Simulation summary

Q: What does r2SCAN+rVV10 give for Cs2S5SiTi (P-1, triclinic)?
A: The atomic volume is 32.2 Å^3/atom.

Task: estimate the r2SCAN result for LaN3Os (R-3c, rhombohedral).
Answer: atomic volume 12.1 Å^3/atom

Task: estimate the r2SCAN result for CeGeMn (P4/nmm, tetragonal).
Answer: atomic volume 21.9 Å^3/atom

Q: What does PBE give for B2GeMgO6 (R-3, rhombohedral)?
A: The atomic volume is 9.0 Å^3/atom.

Task: estimate the r2SCAN result for Rb2AgCuF6 (P4/mmm).
Answer: atomic volume 15.2 Å^3/atom

Experiment gives FeO (R-3m) a volume of 10.05 Å³/atom (10 K, diffraction).
Task: estimate the r2SCAN+U result for FeO (P21/m).
Answer: atomic volume 11.8 Å^3/atom

Task: estimate the r2SCAN result for Ca3Ga2Os2Si4 (Immm, orthorhombic).
Answer: atomic volume 19.3 Å^3/atom

Task: estimate the r2SCAN result for FeH3O3 (Cc, monoclinic).
Answer: atomic volume 7.5 Å^3/atom

Task: estimate the r2SCAN+rVV10 result for Cs7Cu2Cl11 (P-1).
Answer: atomic volume 30.8 Å^3/atom

Q: What does r2SCAN+U give for Mn2O4Sn (Cmmm, orthorhombic)?
A: The atomic volume is 12.8 Å^3/atom.

Q: What does r2SCANh give for BeSe2Zn (C222, orthorhombic)?
A: The atomic volume is 19.7 Å^3/atom.

In the lab, BrCu (F-43m) shows a volume of 23.09 Å³/atom (diffraction).
Task: estimate the HSE06+D3 result for BrCu (P6_3/mmc, hexagonal).
Answer: atomic volume 22.5 Å^3/atom

Q: What does r2SCAN give for Co2FeMn4Pt (P4/nmm, tetragonal)?
A: The atomic volume is 13.2 Å^3/atom.

Q: What does r2SCAN+U give for Fe2GeMnO6 (R3, rhombohedral)?
A: The atomic volume is 10.3 Å^3/atom.

Task: estimate the r2SCAN result for GaNbZr (P4/nmm, tetragonal).
Answer: atomic volume 18.9 Å^3/atom

When O2Se (P42/mbc) is measured, the volume is 14.75 Å³/atom (286 K, diffraction).
Q: What does r2SCAN+rVV10 give for O2Se (Cmce, orthorhombic)?
A: The atomic volume is 16.3 Å^3/atom.

Q: What does r2SCAN give for LiMgAs (F-43m)?
A: The atomic volume is 19.5 Å^3/atom.

Task: estimate the PBE result for BIrP4Si3 (P1, triclinic).
Answer: atomic volume 15.7 Å^3/atom

Task: estimate the r2SCAN result for FeMnSn4 (P4/nbm, tetragonal).
Answer: atomic volume 20.1 Å^3/atom

Q: What does r2SCAN give for NaNpO4 (C2/m, monoclinic)?
A: The atomic volume is 14.4 Å^3/atom.

Q: What does r2SCAN+U give for Cr2FeLiO7 (C2, monoclinic)?
A: The atomic volume is 11.5 Å^3/atom.

Q: What does r2SCAN give for As2GdLa2 (P-3m1, trigonal)?
A: The atomic volume is 32.1 Å^3/atom.

Measurements on BiNaO2 (C2/c) find a volume of 15.60 Å³/atom (diffraction).
Task: estimate the HSE06 result for BiNaO2 (C2/c, monoclinic).
Answer: atomic volume 15.9 Å^3/atom

Experimentally, As2O3 (P21/c) has a volume of 16.34 Å³/atom (298 K, diffraction).
Q: What does r2SCAN+D4 give for As2O3 (F-43m, cubic)?
A: The atomic volume is 11.6 Å^3/atom.